Calculated properties

| Formula | Space group | System | experimental value | Method | Result |
|---|---|---|---|---|---|
| Al1 Fe1 Sb1 | P3m1 | - | - | r2SCAN+rVV10 | density 5.52 g/cm³; energy above competing phases 57 meV/atom; cohesive energy 3.96 eV/atom; states at Fermi level 0.25 per eV per atom |
| rhodochrosite (manganese carbonate) | - | - | volume = 10.28 Å³/atom (diffraction) | r2SCAN+U | volume 10.3 Å³/atom |
| Fe1 Mo1 O3 | P6$_3$/mmc | - | - | r2SCAN+U | largest atomic moment 3.78 μB; magnetisation 0.00 T; lead of parallel spins over the best other order -162 meV per magnetic atom |
| Al2 Hf1 Os4 Ta1 (211) | P4/mmm | - | - | DFT (r2SCAN) | surface energy 3.20 J/m2 |
| GeRuSiO6 | P-421m | - | - | DFT (r2SCAN) | net magnetic moment 0.00 μB/atom |
| Ni2 Y1 (100) | Fd-3m | non-spin-polarized | - | DFT (r2SCAN) | work function 3.23 eV |
| Y2PtAs2 | P63/mmc | (10-13) surface | - | DFT (r2SCAN) | surface energy 1.12 J/m2 |
| Cd1 Ge1 Na2 S4 | Pmn2$_1$ | - | - | r2SCAN+rVV10 | density 3.01 g/cm³; cohesive energy 3.40 eV/atom |